Simulation summary

| Crystal | Symmetry | System | Functional | Result | lab value |
|---|---|---|---|---|---|
| RuCu₂Al₂ | No. 156 | - | r2SCAN meta-GGA | density 6.529 g/cm³; mean distance to the nearest neighbour 2.461 Å; lattice constant a 3.999 Å; lattice constant c 5.181 Å; mean distance from the Ru site to its 11 nearest neighbours 2.604 Å | - |
| Ti5S2Se6Te2 | P3m1 | +2% biaxial strain in the (0001) plane | HSE06 hybrid DFT | density of states within about 0.4 eV of the Fermi level 0.268 states/eV per atom | - |
| NaO (disodium peroxide) | No. 187 | - | OFR2 | volume 12.4 Å³/atom | NaO (P-62m): volume = 12.40 Å³/atom (diffraction) |
| Cu₈Al | No. 139 | - | GFN1-xTB (tight binding) | lowest optical phonon at the zone centre (negative if imaginary) 28.41 cm⁻¹ | - |
| Mg2Cd2Zn2Te5S | C2 | - | r2SCAN meta-GGA | formation energy -0.77 eV/atom | - |
| 6H-cadmium diiodide | No. 156 | - | GW (G₀W₀@PBEsol) | calculated smallest direct gap 3.612 eV | CdI2 (P63mc): smallest direct gap = 3.8 eV (at an unstated temperature, by optical reflectivity, on a single crystal) |
| Ag₂GaInS₄ | No. 82 | - | r2SCAN meta-GGA | bulk modulus 64 GPa | - |
| SrBi2SnO6 | R3 | at 4 GPa | HSE06 hybrid DFT | calculated band gap 4.08 eV | - |
| FeB-type hafnium monosilicide | - | - | DFT (PBEsol) | bulk modulus 162 GPa | - |
| Mn3ZnC | Pm-3m | -2.4% biaxial strain in the (110) plane | r2SCAN meta-GGA | density 6.658 g/cm³; mean distance to the nearest neighbour 2.112 Å; shortest distance from C to its first shell of neighbours 1.936 Å; longest distance from C to its first shell of neighbours 1.976 Å; strain normal to the (110) plane 1.607 % | - |
| Cs2BaSn2Te4 | C2/m | - | r2SCAN meta-GGA | electron effective mass 0.28 m_e | - |
| BaSr₇Pb₁₆ | No. 6 | - | DFT (PBEsol) | density of states within about 0.4 eV of the Fermi level 0.451 states/eV per atom | - |
| CuSnAsSb | No. 160 | - | r2SCAN meta-GGA | volume 26.4 Å³/atom | - |
| Ti₃Ir₂NiAl₃ | No. 189 | +3% biaxial strain parallel to (0001) | HSE06 hybrid DFT | density of states within about 0.2 eV of the Fermi level 0.149 states/eV per atom; energy relative to the unstrained cell 30.27 meV/atom; mean in-plane stress, positive in tension 10.41 GPa | - |
| Sr2YLaIr | P4/mmm | - | DFT (PBEsol) | lowest optical phonon at the zone centre (negative if imaginary) 44.07 cm⁻¹ | - |
| Ta₂NbWO₆ | No. 146 | - | DFT (PBEsol) | density of states within about 0.2 eV of the Fermi level 0.593 states/eV per atom | - |